First-principles data

Compound, Symmetry, Case, Method, Result, measured
Ca-Mn-Pb compound CaMn2Pb2, #139, FM state, r²SCAN+rVV10, average DOS within approximately ±0.4 eV of the Fermi level 0.457 states/eV per atom; DOS spin polarization near EF -17.58 %; maximum local spin moment 4.077 μB, -
MnAlBO4, #37, -, PBE+U, magnetization M 0.00 μB per atom, -
ordered Hg0.25Zn0.75S, #156, -, PBEsol, average volume per atom 20.7 A^3/atom, -
HfZr2CN2, #107, -, PBE, calculated energy band gap 0.00 eV, -
SrCaZn4Bi4, P2/m, -, PBEsol, average Zn-site bond length (first coordination sphere) 2.921 Å, -
half-Heusler NiTiSb, -, -, LDA, average volume per atom 16.3 A^3/atom, volume 16.87 Å³/atom (diffraction)
Janus SnSSe, P3m1, -, PBE+D3(BJ), average volume per atom 24.0 A^3/atom, -
ordered AlSe0.5S0.5, #186, -, PBEsol+D3, electron effective mass 0.49 m0, -